Computed values

Compound & Space group & Case & Theory & Remark & Result & measured \\
\hline
MoReS4 & P-1, No. 2 & - & PBE+D3(BJ) & - & a-axis length 3.115 Å; length of lattice vector b 5.444 Å; cell parameter along the c axis 12.44 Å & - \\
CoFe & - & (110)-cut slab, thickness ≈ 10 Å, Ti substituted for the outermost Fe & GGA-PBE & - & work function φ 4.25 eV & - \\
antimony selenide & Pnma, No. 62 & two-dimensional crystal, 2-layer stack & PBE+D3(BJ) & - & ionisation energy 4.96 eV & Sb2Se3 (orthorhombic, Pbnm setting, Pnma): ionisation energy 5.13 eV ((100) face, XPS valence band edge and secondary electron cut-off) \\
BAlSb2 & R3m, No. 160 & - & DFT-LDA & doubtful: the gap is so narrow that the bands may be crossed or inverted & calculated lowest direct band-gap energy E_dir 0.043 eV & - \\
PtPdGeSi & Pmn21 & - & WC & - & electronic density of states near the Fermi level (within about 0.2 eV) 0.257 states/eV per atom & - \\
WPt(101) slab & P4/mmm, No. 123 & d_slab = 11.4 Å & PET-MAD-S 1.6 (machine-learned potential) & - & surface formation energy 2.41 J/m² & - \\
PtNiSi & I-4m2, No. 119 & - & PET-OMat-S (machine-learned potential) & - & C44 54.64 GPa; Poisson's ratio (Voigt–Reuss–Hill average) 0.398; longitudinal sound velocity vl (polycrystalline) 4.630 km/s; polycrystalline shear wave velocity 1.908 km/s; ΘD (elastic) 265.9 K & - \\
RhCo(11-20) slab & P-6m2, No. 187 & d_slab = 5.2 Å & DFT-LDA & - & work function φ 4.61 eV & - \\
MnZnSe2 & P-3m1 & (10-10) surface, 13.0 Å film & MACE-MPA-0 (machine-learned potential) & - & surface formation energy 0.29 J/m² & - \\
ordered Sn0.75Si0.25S2 & C2, No. 5 & - & GGA-PBE & - & crystal density 3.167 g/cm³; mean nearest-neighbour distance 2.302 Å; a-axis length 8.795 Å; length of lattice vector b 8.712 Å; cell parameter along the c axis 8.770 Å; β (conventional cell) 90.30 degrees & - \\
GeC3 & P-4m2, No. 115 & neutral V_C (next to 2 C), 32 atoms per supercell & optB88-vdW & doubtful: the moment doesn't fit the electron count, so bands are partly filled on this k-mesh & M_tot per cell 0.772 μ_B; highest spin magnetic moment among all atomic sites 0.118 μ_B & - \\
GaAlAs2 & Cm & (010) surface, 10.1 Å film & GGA-PBE & - & calculated band gap Eg 0.78 eV & - \\
SnPb3Ge4Si4 & P1, No. 1 & - & PET-MAD-S 1.6 (machine-learned potential) & - & GH 24.58 GPa; E_Hill 64.16 GPa; highest Gamma-point phonon wavenumber of the calculated cell 458.3 cm-1; enthalpy of mixing ΔH_mix from the Ima2 end members SnGeSi and PbGeSi 7.629 meV per atom; Poisson's ratio (Voigt–Reuss–Hill average) 0.305; longitudinal sound velocity vl (polycrystalline) 3.839 km/s & - \\
zinc-blende cadmium sulfide & - & - & MACE-MPA-0 (machine-learned potential) & - & atomic volume 26.3 Å³/atom & volume 24.81 Å³/atom (diffraction) \\
HfWTi2O8 & Cmm2 & Bi substituting for Ti (site 2 of 2), 1 in 4 & GGA-PBE & - & substitution energy 5.14 eV & - \\
InGaAlAs3 & P1, No. 1 & neutral Al_Ga (site 2 of 2), pure-element reservoirs, 24-atom supercell & GGA-PBE & - & formation energy E_f -0.29 eV & - \\